Li2In2SiSe6 (Cc): calculated and measured properties

Band gap. Calculations give 1.45 eV with PBEsol, 1.94 eV with r2SCAN with spin-orbit coupling, on the r2SCAN+rVV10 structure, 2.97 eV with G0W0 from r2SCAN, plus r2SCAN's shift by spin-orbit coupling, on the r2SCAN+rVV10 structure, 2.46 eV with HSE06, 1.48 eV with BEEF-vdW, 1.99 eV with r2SCAN, 1.34 eV with optB88-vdW, 1.49 eV with PBE, 3.18 eV with PBE0, 2.43 eV with HSE06+D3, 1.34 eV with vdW-DF3-opt2, 2.40 eV with mBJ, on the r2SCAN+rVV10 structure, 2.74 eV with B3LYP and 3.03 eV with an optimally tuned hybrid with spin-orbit coupling, on the r2SCAN+rVV10 structure. Measurements give 2.54 eV (powder).

Volume. Calculations give 25.16 Å³/atom with r2SCAN+rVV10, 25.75 Å³/atom with r2SCANh, 25.67 Å³/atom with SCAN, 23.74 Å³/atom with HSE06+D3, 25.88 Å³/atom with PBE0, 28.13 Å³/atom with vdW-DF2, 26.53 Å³/atom with PBE, 25.69 Å³/atom with AM05, 27.89 Å³/atom with revPBE, 25.84 Å³/atom with r2SCAN, 24.86 Å³/atom with PBEsol, 23.77 Å³/atom with LDA, 25.95 Å³/atom with HSE06 and 28.65 Å³/atom with BLYP. Measurements give 25.07 Å³/atom (296 K, diffraction).

Density. Calculations give 4.47 g/cm³ with r2SCAN+rVV10 and 4.35 g/cm³ with r2SCAN. In the lab it is 4.489 g/cm³ (monoclinic, from X-ray cell).